Task: estimate the hybrid DFT (HSE06) result for Ga2Al2PSb3 (space group P-4m2, no. 115).
Answer: calculated E_gap 1.1 eV

As measured, La2PdO4 (I4/mmm) has a volume of 14.82 Å³/atom (diffraction).
Task: estimate the PET-OMat-S (machine-learned potential) result for Nd2CuO4-type La2PdO4.
Answer: cell volume per atom 15 A^3/atom

Q: What does BLYP give for MnZnSe2 (space group P3m1, no. 156)?
A: The total magnetic moment per atom is 1.2 Bohr magnetons per atom.

Task: estimate the MACE-MPA-0 (machine-learned potential) result for Sn2PbSi (space group P21/m, no. 11).
Answer: G_VRH 9.04 GPa, isotropic Young's modulus in the Voigt–Reuss–Hill (VRH) scheme 24.95 GPa, Poisson's ratio ν_H in the Hill approximation 0.380, longitudinal wave velocity of the polycrystalline aggregate 2.803 km s⁻¹, speed of sound (shear waves, polycrystal) 1.234 km s⁻¹ and θ_D^el 129.2 K

Q: What does PBE+D3(BJ) give for BiSbTe3 (space group P2/m, no. 10) (+2% uniaxial strain along [010])?
A: The first-shell Te bond distance (max.) is 3.220 Å and the mean transverse strain ε_trans is -0.662 %.

Task: estimate the DFT-PBEsol result for ZnGa6SiN8 (space group Pm, no. 6).
Answer: electron effective mass m* 0.20 m₀

Q: What does SevenNet-0 (machine-learned potential) give for SrPbO3 (space group I4/mcm) (remark: without LO-TO splitting)?
A: The highest-frequency Γ mode without LO–TO splitting is 591 1/cm.

Task: estimate the DFT-PBEsol result for PbCaHf2O6 (space group P4/mmm, no. 123) (at 3 GPa).
Answer: calculated E_g (direct) 3.446 eV

Experimentally, CdSe (F-43m) has a band gap of 1.7 eV (sphalerite, 300 K, direct).
Task: estimate the PBE0 result for zinc-blende cadmium selenide (space group F-43m, no. 216).
Answer: calculated E_g (direct) 2.137 eV

Measurements on Ga (Cmcm) find a volume of 18.63 Å³/atom (220 K, diffraction).
Task: estimate the DFT (LDA) result for gallium (Ga) (space group Fmmm, no. 69).
Answer: cell volume per atom 18 A^3/atom

Task: estimate the GW (G0W0@PBE) result for WMoSe2Te2 (space group P3m1).
Answer: calculated E_g (direct) 1.531 eV

Task: estimate the DFT-PBEsol result for Co3NiAl4 (space group R3) (remark: doubtful: it includes the strain energy of another functional's geometry).
Answer: ΔE_f -0.5 eV atom⁻¹

Q: What does MACE-MPA-0 (machine-learned potential) give for BiP3Se2Te4 (space group Imm2, no. 44)?
A: The ΔE_f is 0.1 eV atom⁻¹.

Q: What does MACE-MPA-0 (machine-learned potential) give for SiGeO4 (space group Cmmm, no. 65)?
A: The ΔE_f is -2.3 eV atom⁻¹.

Q: What does MACE-MPA-0 (machine-learned potential) give for Cd2STe (space group P3m1, no. 156) (+4.5% biaxial strain in the (0001) plane)?
A: The cell volume per atom is 33 A^3/atom.

In the lab, unstrained PbS (Fm-3m) shows a volume of 25.91 Å³/atom (150 K, diffraction).
Q: What does PET-OMAD-S (machine-learned potential) give for galena (PbS) (space group Fm-3m) (+1.5% uniaxial strain along [110])?
A: The cell volume per atom is 26 A^3/atom.

Q: What does DFT-PBE give for wurtzite copper hydride (-1% biaxial strain in the (10-10) plane) (remark: without LO-TO splitting)?
A: The highest-frequency Γ mode without LO–TO splitting is 1155 1/cm.

Measurements on unstrained CdS (P63mc) find a band gap of 2.58 eV (at 1.3 K).
Task: estimate the PBE+D4 result for cadmium sulfide (CdS) (space group P63mc, no. 186) (on the lattice of CdSe).
Answer: calculated E_g (direct) 0.856 eV

Q: What does DFT-PBE give for hexagonal LaCl3 (space group P63/m) (-2.4% biaxial strain in the (0001) plane, other dimensions held)?
A: The E_strain is 7.313 meV/atom and the average of the two in-plane principal stresses (tension taken as positive) is -1.692 GPa.

Q: What does MS2 give for a freestanding sheet of CdPbO2 (+2% biaxial strain in its plane)?
A: The calculated E_gap is 1.6 eV.

Q: What does DFT-PBE give for Cd3ZnTe2Se2 (space group Cmm2, no. 35) (-0.5% biaxial strain in the (010) plane)?
A: The cell length a is 8.841 Å, the lattice constant b is 8.984 Å, the cell length c is 6.253 Å, the density ρ is 5.455 g/cm³, the nearest-neighbor distance averaged over all atoms is 2.631 Å and the d_min(Se–first shell) is 2.521 Å.

Q: What does LAK give for YInGa2O6 (space group P-3m1, no. 164) (-3% biaxial strain in the (0001) plane)?
A: The directionally averaged hole effective mass (harmonic mean) is 2.071 m₀.

Task: estimate the DFT-PBE result for GeTi3O8 (space group C2/m, no. 12).
Answer: cell volume per atom 11 A^3/atom

As measured, unstrained ZrSiS (P4/nmm) has a volume of 16.95 Å³/atom (diffraction).
Q: What does DFT-PBE give for zirconium silicon sulfide (ZrSiS) (space group P4/nmm, no. 129) (+1.6% uniaxial strain along [100])?
A: The cell volume per atom is 17 A^3/atom.